First-principles data

Within PBEsol, O_N (site 1 of 4) in Hf4Ti3N7 (space group R-3m) (14.3% O) is found to have a density of states N(E) averaged over approximately EF ± 0.4 eV of 0.382 states/eV per atom.
Within LDA, alpha-PbO is found to have a cell volume per atom of 18.8 Å^3/atom. As measured, PbO (P4/nmm) has a volume of 19.83 Å³/atom (295 K, diffraction).